Simulation summary

r2SCAN run on CaCdZnP2 [P21/m, No. 11] finished: ΔHf = -0.77 eV per atom
r2SCAN run on SrInON [P63mc, No. 186] finished: ΔHf = -1.42 eV per atom
r2SCAN run on WC-type NbN [P-6m2] finished: ΔHf = -1.33 eV per atom; vs expt.: NbN (phase not stated): formation enthalpy = -236.4 kJ/mol, or -1.225 eV/atom (298.15 K)
r2SCAN+rVV10 run on Na2ZnSnSe4 [C2, No. 5] finished: ΔHf = -0.89 eV per atom
optB86b-vdW run on palladium phosphide sulfide [Pbcn, No. 60] finished: ΔHf = -0.45 eV per atom
r2SCAN+rVV10 run on NaNbO2 [P63/mmc, No. 194] finished: ΔHf = -2.52 eV per atom
r2SCAN+rVV10 run on 1T-niobium ditelluride finished: ΔHf = -0.51 eV per atom
r2SCAN run on Zr2N [I41/amd, No. 141] finished: ΔHf = -1.38 eV per atom
r2SCAN run on AgRhS2 [P-3m1, No. 164] finished: ΔHf = -0.39 eV per atom
r2SCAN run on Ga3Si5P2 [Pmm2] finished: ΔHf = -0.17 eV per atom
r2SCAN+rVV10 run on sodium tantalate [R-3c, No. 167] finished: ΔHf = -2.93 eV per atom; vs expt.: NaTaO3 (orthorhombic perovskite, Pnma): formation enthalpy = -1378 kJ/mol (powder, 298 K, oxide melt solution calorimetry with thermochemical cycle)
PBEsol run on LaCuGa4Ge2 [P4/mmm] finished: ΔHf = -0.31 eV per atom
r2SCAN run on Ra3BaPt2 [P3m1] finished: ΔHf = -0.66 eV per atom
r2SCAN run on Sc2Cr3O12 [Ia-3d] finished: ΔHf = -2.38 eV per atom
r2SCAN run on PaSe [C2/m, No. 12] finished: ΔHf = -1.36 eV per atom
r2SCAN run on GeS [R3m] finished: ΔHf = -0.20 eV per atom; vs expt.: GeS (Pnma): formation enthalpy = -69 kJ/mol (298 K)
r2SCAN+rVV10 run on CsAgH2 [I4/mcm, No. 140] finished: ΔHf = -0.12 eV per atom
r2SCAN+rVV10 run on B2 LaMg [Pm-3m] finished: ΔHf = -0.12 eV per atom; vs expt.: formation enthalpy = -24.3 kJ/mol (β-brass type, 292 K)
r2SCAN run on ScPa3N6 [R-3, No. 148] finished: ΔHf = -1.91 eV per atom
r2SCAN+rVV10 run on Li5Sn6 [Immm, No. 71] finished: ΔHf = -0.26 eV per atom
r2SCAN run on MoAg4Zn5 [P4/mmm, No. 123] finished: ΔHf = 0.01 eV per atom
r2SCAN run on Sc2AlB6 [P6/mmm, No. 191] finished: ΔHf = -0.62 eV per atom
r2SCAN run on Cs2CuScBr6 [Fm-3m, No. 225] finished: ΔHf = -1.69 eV per atom
r2SCAN run on TaSeS [P63mc] finished: ΔHf = -1.07 eV per atom